DFT results

Within DFT-HSE06, AcCsTeSe in R3m (+1% uniaxial deformation along [11-20], cell otherwise fixed) is found to have a computed band gap of 2.8 eV.
InAl2BSb4 in P3m1 was studied in HISS, where its computed band gap equals 0.0 eV.
HgCaO2 in R-3m was studied in DFT-PBEsol, where its computed band gap equals 2.4 eV.
Within DFT-PBEsol, InCsBr3 in Imm2 ((001)-plane biaxial strain: -4.5%) is found to have a computed band gap of 2.5 eV.
KSeO2F in P21/m (-0.8% uniaxial strain along [100]) was studied in MN15, where its computed band gap equals 7.2 eV.
Zn2Be3SeTe4 in R3m (-1.5% axial strain in the [11-20] direction) was studied in r2SCANh, where its computed band gap equals 2.2 eV.
MgB2GeN4 in I-42m was studied in DFT-HSE06, where its computed band gap equals 4.5 eV.
AlPdCaSi2 in I-4m2 was studied in HSE12s, where its computed band gap equals 0.0 eV.
CsBrF6 in R-3m (+2.25% biaxial strain in the (11-20) plane) was studied in SG4, where its computed band gap equals 3.9 eV.
Within r2SCAN+D3(BJ)-ATM, ordered Hg0.25Zn0.75S in Cm (0.5 GPa) is found to have a computed band gap of 1.7 eV.
Within DFT (LDA), Rb4HClBr2 in P2/m (-3% uniaxial strain along [001], other dimensions held) is found to have a computed band gap of 3.2 eV.
Measurements on Pd2CaGe2 (I4/mmm) find a band gap of 0 eV (a metal, no gap). Within r2SCAN-L, Pd2CaGe2 in I4/mmm is found to have a computed band gap of 0.0 eV.